According to DFT-r2SCAN, ordered Ge₀.₂₅Si₀.₇₅ [P3m1, trigonal] has a volume of 20.7 Å³ per atom.

According to DFT-PBEsol, C15 ZrV2 [Fd-3m] has a volume of 15.9 Å³ per atom. As measured, it has a volume of 17.01 Å³/atom (diffraction).

According to DFT-r2SCAN, WSiC2 [P63mc] has a volume of 11.7 Å³ per atom.

At the MACE-MPA-0 (machine-learned potential) level, ordered In₀.₅Al₀.₅P [P3m1, trigonal] (biaxially strained by -0.8% in the (0001) plane) shows a volume of 23.3 Å³ per atom.

According to MACE-MPA-0 (machine-learned potential), AgLi [P4/mmm, tetragonal] (superlattice with 1/1 periodicity) (remark: doubtful) has a volume of 16.1 Å³ per atom. As measured, AgLi (Pm-3m) has a volume of 15.90 Å³/atom (diffraction).

At the DFT-PBEsol level, lanthanum oxide chloride [P4/nmm, tetragonal] (at 4.5 GPa) shows a volume of 18.0 Å³ per atom. Experiment gives LaOCl (P4/nmm) at ambient pressure a volume of 19.46 Å³/atom (diffraction).

According to PET-OMAD-S (machine-learned potential), zinc-blende boron monophosphide [F4̄3m, cubic] (+1% uniaxial strain parallel to [111]) has a volume of 11.6 Å³ per atom. Experimentally, unstrained BP (F-43m) has a volume of 11.68 Å³/atom (diffraction).

According to WC, rock-salt SnAs [Fm-3m] (at 3 GPa) has a volume of 22.5 Å³ per atom.

According to PET-OMAD-S (machine-learned potential), IrRh3Al4 [Im-3m] has a volume of 13.2 Å³ per atom.

At the DFT-PBEsol level, LiBeP [P4/nmm] shows a volume of 12.9 Å³ per atom. As measured, it has a volume of 13.15 Å³/atom (diffraction).

At the PET-OMAD-S (machine-learned potential) level, AlBNAs [R3m, rhombohedral] shows a volume of 12.4 Å³ per atom.

According to PET-MAD-S 1.6 (machine-learned potential), AlGa₂N₃ [I4̄m2, tetragonal] (biaxially strained by +1% in the (001) plane) has a volume of 11.2 Å³ per atom.

According to WC, LaKO₂ [R3̄m, rhombohedral] has a volume of 18.2 Å³ per atom. Experiment gives it a volume of 18.49 Å³/atom (diffraction).

According to DFT-PBEsol, C54-titanium disilicide (at 8 GPa) has a volume of 13.1 Å³ per atom. Experiment gives TiSi2 (Fddd) at ambient pressure a volume of 14.14 Å³/atom (diffraction).

According to PET-OMat-S (machine-learned potential), ordered Ga₀.₅In₀.₅As [R3̄m, rhombohedral] has a volume of 21.6 Å³ per atom.

At the MEAM (force field) level, titanium [Fm3̄m, cubic] shows a volume of 17.7 Å³ per atom. In the lab, Ti (P63/mmc) shows a volume of 17.64 Å³/atom (diffraction).